Task: estimate the MN15 result for a sulfur-for-gallium substitution (SGa) in digallium pentatelluride (I4/m) (1 of 8 replaced) (remark: doubtful).
Answer: calculated maximum bandgap in the neighbourhood of the Fermi energy 1.467 eV
When Ga2Te5 (I4/m) is measured, the smallest direct gap is 1.36 eV (film, optical absorption corrected for scattering).

Task: estimate the HSE06+D3(BJ) result for ordered Sn0.5Ge0.5S0.5Se1.5 (P-1).
Answer: calculated maximum bandgap in the neighbourhood of the Fermi energy 0.494 eV and calculated electronic gap between occupied and empty levels 0.494 eV

Q: What does mBJ give for Li2CuAsS4 (I-42m)?
A: The calculated maximum bandgap in the neighbourhood of the Fermi energy is 1.251 eV and the calculated electronic gap between occupied and empty levels is 1.251 eV.

Task: estimate the vdW-DF3-opt2 result for BaSnTi2O6 (P4mm).
Answer: calculated maximum bandgap in the neighbourhood of the Fermi energy 1.375 eV and calculated electronic gap between occupied and empty levels 1.375 eV

Q: What does LDA+U give for the neutral copper interstitial (Cu(i)) in CsNbP2O8 (C2/m) (36-atom supercell) (remark: doubtful: the cells may be in different spin or electronic states, so their differences needn't come from the stated change)?
A: The calculated maximum bandgap in the neighbourhood of the Fermi energy is 2.348 eV and the calculated electronic gap between occupied and empty levels is 0.000 eV.

Task: estimate the HSE06 result for a gallium-for-titanium substitution (GaTi) (site 2 of 2) in La4Ti3O12 (R-3) (1 of 6 replaced).
Answer: calculated maximum bandgap in the neighbourhood of the Fermi energy 3.950 eV, calculated electronic gap between occupied and empty levels 0.286 eV, total spin moment per cell 1 Bohr magnetons and largest local spin magnetic moment μ_spin 0.236 Bohr magnetons
Experiment gives undoped La4Ti3O12 (R-3) a band gap of 3.95 eV (powder, diffuse reflectance onset).

Q: What does LDA give for a neutral vacant potassium site (VK) in ordered Rb0.5K0.5MgH3 (P4/mmm) (40-atom supercell)?
A: The calculated maximum bandgap in the neighbourhood of the Fermi energy is 2.034 eV and the calculated electronic gap between occupied and empty levels is 0.000 eV.

Q: What does LDA give for ordered In0.125Ga0.5Al0.375N (Cm)?
A: The calculated maximum bandgap in the neighbourhood of the Fermi energy is 1.938 eV and the calculated electronic gap between occupied and empty levels is 1.938 eV.

Q: What does HSE06 give for a neutral vacant indium site (VIn) (site 1 of 5) in In5AlAs6 (C2) (36-atom supercell)?
A: The calculated maximum bandgap in the neighbourhood of the Fermi energy is 0.571 eV and the calculated electronic gap between occupied and empty levels is 0.000 eV.

Task: estimate the HSE06 result for a neutral Cs vacancy in CsMgBr3 (P63/mmc) (30-atom cell).
Answer: calculated maximum bandgap in the neighbourhood of the Fermi energy 5.386 eV and calculated electronic gap between occupied and empty levels 0.000 eV

Task: estimate the r²SCAN+rVV10 result for BaCaMnTe3 (Cmcm) (remark: not the ground state).
Answer: calculated maximum bandgap in the neighbourhood of the Fermi energy 1.037 eV and calculated electronic gap between occupied and empty levels 1.037 eV

Q: What does HSE06 give for a tantalum-for-iron substitution (TaFe) in rhombohedral BFO (1 of 6 replaced) (remark: doubtful: the result may owe much to the strain of another method's geometry)?
A: The calculated maximum bandgap in the neighbourhood of the Fermi energy is 1.326 eV and the calculated electronic gap between occupied and empty levels is 0.772 eV.

Task: estimate the AM05 result for a neutral vacant indium site (VIn) in Ag2In2GeO6 (C2/m) (33-atom supercell) (remark: doubtful: the moment doesn't fit the electron count, so bands are partly filled on this k-mesh).
Answer: calculated maximum bandgap in the neighbourhood of the Fermi energy 1.106 eV and calculated electronic gap between occupied and empty levels 0.000 eV

Q: What does DD-r²SCANH give for Pt substituting for Ga in chalcopyrite AgGaS2 (I-42d) (1 in 8) (remark: doubtful: the run may have ended in a false, metastable or unconverged electronic or spin state)?
A: The calculated maximum bandgap in the neighbourhood of the Fermi energy is 0.788 eV, the calculated electronic gap between occupied and empty levels is 0.000 eV, the total spin moment per cell is 1 Bohr magnetons and the largest local spin magnetic moment μ_spin is 0.440 Bohr magnetons.
In experiments on undoped AgGaS2 (chalcopyrite, I-42d), the band gap is 2.73 eV (300 K).

Task: estimate the HSE06 result for a mercury-for-sodium substitution (HgNa) in NaAg3HfS4 (P-43m) (1 of 4 replaced).
Answer: calculated maximum bandgap in the neighbourhood of the Fermi energy 1.279 eV, calculated electronic gap between occupied and empty levels 0.882 eV, total spin moment per cell 1 Bohr magnetons and largest local spin magnetic moment μ_spin 0.393 Bohr magnetons

Q: What does HSE06 give for Ga5N2As2Sb (R3m)?
A: The calculated maximum bandgap in the neighbourhood of the Fermi energy is 0.379 eV and the calculated electronic gap between occupied and empty levels is 0.379 eV.

Q: What does HSE06@PBE give for aluminium arsenide?
A: The calculated maximum bandgap in the neighbourhood of the Fermi energy is 2.089 eV and the calculated electronic gap between occupied and empty levels is 2.089 eV.
In the lab, it shows a band gap of 2.16 eV (298 K).

Task: estimate the HSE06 result for a cadmium-for-aluminum substitution (CdAl) in ordered Sc0.2In0.4Al0.4N (Imm2) (1 of 10 replaced).
Answer: calculated maximum bandgap in the neighbourhood of the Fermi energy 1.370 eV, calculated electronic gap between occupied and empty levels 1.225 eV, total spin moment per cell 1 Bohr magnetons and largest local spin magnetic moment μ_spin 0.583 Bohr magnetons

Q: What does r2SCAN give for Cl substituting for S (site 1 of 3) in Ag2CdSiS4 (Pmn21) (1 in 16)?
A: The calculated maximum bandgap in the neighbourhood of the Fermi energy is 1.378 eV and the calculated electronic gap between occupied and empty levels is 0.000 eV.
Measurements on undoped Ag2CdSiS4 (Pmn21) find a band gap of 2.56 eV (powder, diffuse reflectance).

Q: What does HSE06 give for Mg substituting for Al in AgAlSSe (I212121) (1 in 8)?
A: The calculated maximum bandgap in the neighbourhood of the Fermi energy is 2.393 eV, the calculated electronic gap between occupied and empty levels is 0.000 eV and the largest local spin magnetic moment μ_spin is 0.126 Bohr magnetons.

Task: estimate the PBEsol result for a selenium-for-oxygen substitution (SeO) (site 2 of 3) in Bi2Ge2O7 (C2/m) (1 of 21 replaced).
Answer: calculated maximum bandgap in the neighbourhood of the Fermi energy 1.869 eV and calculated electronic gap between occupied and empty levels 1.869 eV

Task: estimate the LDA result for a lead-for-indium substitution (PbIn) (site 1 of 2) in CuIn2Se3Cl (P1) (1 of 10 replaced).
Answer: calculated maximum bandgap in the neighbourhood of the Fermi energy 0.589 eV and calculated electronic gap between occupied and empty levels 0.000 eV

Task: estimate the Hartree-Fock result for MnHg15S16 (I-43m).
Answer: calculated maximum bandgap in the neighbourhood of the Fermi energy 6.564 eV and calculated electronic gap between occupied and empty levels 6.564 eV

Q: What does HSE06 give for a tin-for-phosphorus substitution (SnP) in ordered Ga0.75Al0.25P (I-42m) (1 of 16 replaced)?
A: The calculated maximum bandgap in the neighbourhood of the Fermi energy is 1.097 eV and the calculated electronic gap between occupied and empty levels is 0.000 eV.

Task: estimate the DD-r²SCANH result for tetragonal rutile stannic oxide.
Answer: calculated maximum bandgap in the neighbourhood of the Fermi energy 4.020 eV and calculated electronic gap between occupied and empty levels 4.020 eV
In the lab, SnO2 (P42/mnm) shows a band gap of 3.5 eV (n-type electrode).

Q: What does HSE06 give for SrAcO2I (I4mm)?
A: The calculated maximum bandgap in the neighbourhood of the Fermi energy is 4.312 eV and the calculated electronic gap between occupied and empty levels is 4.312 eV.

Q: What does HSE06 give for CsMnO6At (P312) (remark: doubtful)?
A: The calculated maximum bandgap in the neighbourhood of the Fermi energy is 2.076 eV.

Task: estimate the HSE06 result for ordered Mg0.25Zn0.75S0.875Se0.125 (P3m1).
Answer: calculated maximum bandgap in the neighbourhood of the Fermi energy 2.831 eV and calculated electronic gap between occupied and empty levels 2.831 eV

Task: estimate the HSE06 result for ordered In0.75Al0.25P0.5As0.5 (Amm2).
Answer: calculated maximum bandgap in the neighbourhood of the Fermi energy 1.298 eV and calculated electronic gap between occupied and empty levels 1.298 eV

Q: What does DD-RSH-CAM give for a neutral vacant cadmium site (VCd) (site 2 of 2) in MgCd2Zn3O6 (Pm) (24-atom supercell) (remark: doubtful)?
A: The calculated maximum bandgap in the neighbourhood of the Fermi energy is 2.048 eV and the calculated electronic gap between occupied and empty levels is 2.048 eV.

Task: estimate the r2SCAN result for rhombohedral BiAlO3 (R3c).
Answer: calculated maximum bandgap in the neighbourhood of the Fermi energy 3.451 eV and calculated electronic gap between occupied and empty levels 3.451 eV

Task: estimate the r2SCAN result for a neutral vacant oxygen site (VO) (site 3 of 4) in silver orthoarsenate (P-1) (32-atom supercell).
Answer: calculated maximum bandgap in the neighbourhood of the Fermi energy 1.028 eV and calculated electronic gap between occupied and empty levels 1.028 eV
In the lab, undoped Ag3AsO4 (P-43n) shows a band gap of 1.6 eV (powder).